With r2SCAN+rVV10, we obtain for MnTe2 [R-3m] a lattice constant a of 3.889 Å, a unit cell dimension c of 36.72 Å, a density of 6.425 g cm⁻³, a nearest-neighbor distance averaged over all atoms of 2.714 Å and a shortest distance between manganese and a neighbouring atom of 2.713 Å. In experiments on MnTe2 (Pa-3), the density is 6.15 g/cm³ (from lattice constant).
Calculations on CdIn2HfO6 [P-6m2] with DFT-PBEsol yield an electronic density of states near the Fermi level (within about 0.2 eV) of 0.110 states/eV per atom.
Calculations on AsNS2Cl6 [Immm] with r2SCAN+D3(BJ) yield an average volume per atom of 23.9 A^3/atom.
With DFT (r2SCAN), we obtain for Bi [Pnma] (remark: doubtful) a reflectance (589 nm) of 98.02 %, a n(589 nm) of 0.146, an Im(ñ) at 589 nm of 5.309, a n(193 nm) of 2.113 and an Im(ñ) at 193 nm of 1.859. In the lab, Bi (R-3m) shows a refractive index of 2.07 (red light, reflection polarimetry).
Calculations on Al3B3Sb4As2 [P3m1] ((0001)-plane biaxial strain: -1.6%) with DFT (r2SCAN) yield a lattice constant a of 3.860 Å, a unit cell dimension c of 19.79 Å, a density of 4.879 g cm⁻³, a nearest-neighbor distance averaged over all atoms of 2.331 Å, a minimum first-shell distance around Al of 2.406 Å and a distance from Al to its farthest first-shell neighbor of 2.668 Å.
Calculations on Zn2CdMgO4 [R3m] with DFT-PBEsol yield a m_e* of 0.12 m_e.
Calculations on HgZn2N6F6 [C2/m] with vdW-DF-C09 yield a formation energy from the elements of -1.34 eV/atom.
Calculations on Mg2ZnO3 [P21/m] with rev-vdW-DF2 (remark: doubtful: it relaxed to a cell whose proportions differ from the given one's by over 8%) yield a calculated bandgap of 2.07 eV.
With rev-vdW-DF2, we obtain for PbSiP2 [P3m1] ((0001)-plane biaxial strain: -4.5%) a calculated bandgap of 0.00 eV.
With DFT (r2SCAN), we obtain for AlTeS [P21/c] ([010], [001] shear strain component = +3%) an elastic strain energy of 5.623 meV/atom and a σ_shear of 2.610 GPa.
Calculations on SnPbO3 [R-3] with DFT-PBEsol (remark: doubtful) yield a calculated direct gap E_g,dir of 3.010 eV. In experiments on SnPbO3 (Fd-3m), the band gap is 2.8 eV (powder, UV-vis diffuse reflectance).
Calculations on V3Mn5 [Cmmm] with DFT (r2SCAN) (remark: doubtful) yield a reflectance (589 nm) of 50.19 %, a n(589 nm) of 3.665, an Im(ñ) at 589 nm of 2.769, a n(193 nm) of 0.870 and an Im(ñ) at 193 nm of 1.997.
Calculations on Cr2Se2ClI [Pmm2] ((001)-plane biaxial strain: +3%) with rev-vdW-DF2 yield an average volume per atom of 24.8 A^3/atom.
With DFT-PBEsol, we obtain for VTi3O8 [Immm] an average volume per atom of 10.2 A^3/atom.
With MACE-MPA-0 (machine-learned potential), we obtain for VNa2S2F [C2/m] (at a pressure of 8 GPa) an average volume per atom of 14.6 A^3/atom.
Calculations on Ba2BiTaO6 [C2/m] (-3% biaxial strain in the (010) plane) with hybrid DFT (HSE06) (remark: doubtful) yield a m_e* of 0.51 m_e.
With DFT (r2SCAN), we obtain for SnCoAg2S4 [I-4] ((001)-plane biaxial strain: +1%) an average volume per atom of 22.6 A^3/atom.
Calculations on Fe2YLaCGe2 [Cm] with DFT (r2SCAN) yield a lattice constant a of 10.89 Å, a b of 4.030 Å, a unit cell dimension c of 7.008 Å, a density of 6.858 g cm⁻³, a nearest-neighbor distance averaged over all atoms of 2.192 Å and a conventional unit cell angle β of 128.6 °.
Calculations on stannite Cu2CdSnS4 [I-42m] (+1% uniaxial strain along [100]) with DFT-PBEsol yield an elastic strain energy of 0.273 meV/atom and an axial stress under uniaxial loading (tensile positive) of 0.422 GPa.
Calculations on InScGe [Cmcm] with DFT-PBEsol yield an average volume per atom of 20.2 A^3/atom.
Calculations on Y6C2N [C2/m] with SevenNet-l3i5 (machine-learned potential) yield an average volume per atom of 22.5 A^3/atom.
Calculations on ZnMg5Se3Te3 [P3m1] with DFT (r2SCAN) yield a m_e* of 0.20 m_e.
With rSCAN, we obtain for VSc2AsO8 [I-4] (+1% [001] uniaxial strain) a calculated direct gap E_g,dir of 3.106 eV.
With DFT (r2SCAN), we obtain for Pt3O8 [R-3] ((0001)-plane biaxial strain: -1%) an electronic density of states near the Fermi level (within about 0.4 eV) of 0.593 states/eV per atom, an elastic strain energy of 2.181 meV/atom and a mean in-plane normal stress in the tension-positive convention of -3.013 GPa.
With EAM (force field), we obtain for gamma AlTi ([110], [001] shear strain component = +3%) an elastic strain energy of 4.339 meV/atom and a σ_shear of 2.771 GPa.
Calculations on KIn2TiCl6 [R3] (-3% uniaxial strain along [1-100]) with PET-OMat-S (machine-learned potential) yield an elastic strain energy of 0.516 meV/atom and an axial stress under uniaxial loading (tensile positive) of -0.193 GPa.
Calculations on Pd3Rh [Pmmn] with DFT-PBEsol yield a bulk modulus K of 209 GPa.
With HSEsol, we obtain for ZrO2 [P3121] a calculated bandgap of 6.12 eV. Experiment gives ZrO2 (phase not stated) a band gap of 5.8 eV.
With PBEsol+U, we obtain for UPTe [P4/nmm] an electronic density of states near the Fermi level (within about 0.2 eV) of 0.330 states/eV per atom, a spin polarization near the Fermi level of 19.19 % and a highest spin magnetic moment among all atomic sites of 2.096 μ_B. Experiment gives UPTe (I4/mmm) an ordered moment of 1.44 μB (for U, at liquid helium temperature, by neutron diffraction).
Calculations on Rh6SnPb [Cm] with DFT (r2SCAN) yield a formation energy from the elements of -0.12 eV/atom.
Calculations on Al4B2As5Sb [P3m1] with DFT (r2SCAN) yield an average volume per atom of 20.8 A^3/atom.
With DFT (r2SCAN), we obtain for pyrochlore Sn2La2O7 ([110] axis strained by +3%, remaining dimensions unchanged) a calculated bandgap of 3.19 eV. As measured, unstrained Sn2La2O7 (pyrochlore, Fd-3m) has a band gap of 4.3 eV.